According to DFT-PBE, CoNb2Ru (space group P4/mmm, #123) has a cell volume per atom of 15 A^3/atom. At the PET-OMat-S (machine-learned potential) level, Ge2NbScTe2 (space group P4mm, #99) shows a cell volume per atom of 21 A^3/atom. At the PET-OMAD-S (machine-learned potential) level, C2Se2Zn (space group Pc, #7) shows a cell volume per atom of 15 A^3/atom. At the PET-OMAD-S (machine-learned potential) level, AlBInN3 (space group Cm, #8) shows a cell volume per atom of 11 A^3/atom. According to PET-OMAD-S (machine-learned potential), δ-molybdenum mononitride (space group P63mc, #186) ((0001) biaxial strain, ε = -1.5%) has a cell volume per atom of 10 A^3/atom. Measurements on unstrained MoN (P63mc) find a volume of 10.01 Å³/atom (diffraction). At the PET-MAD-S 1.6 (machine-learned potential) level, Hg6S7Zn (space group I-4m2, #119) (at a pressure of 1 GPa) shows a cell volume per atom of 25 A^3/atom. At the r2SCAN+D3(BJ) level, O2SnZn (space group P4mm, #99) (at a pressure of 1.5 GPa) shows a cell volume per atom of 16 A^3/atom. At the DFT (LDA) level, titanium disulphide (TiS2) (space group P-3m1, #164) shows a cell volume per atom of 17 A^3/atom. Experimentally, it has a volume of 18.96 Å³/atom (diffraction). According to PBE+D4, ordered In0.25Ga0.5Al0.25As (space group R3m, #160) (uniaxial [0001] strain of -3%) has a cell volume per atom of 24 A^3/atom. At the DFT-PBEsol level, CuN2RbV (space group P-4m2, #115) shows a cell volume per atom of 16 A^3/atom. According to DFT-r2SCAN, cubic aluminum monophosphide ((001) biaxial strain, ε = +0.8%) has a cell volume per atom of 21 A^3/atom. According to SCAN, RuSn2 (space group I4/mcm, #140) has a cell volume per atom of 19 A^3/atom. Experiment gives it a volume of 19.37 Å³/atom (diffraction).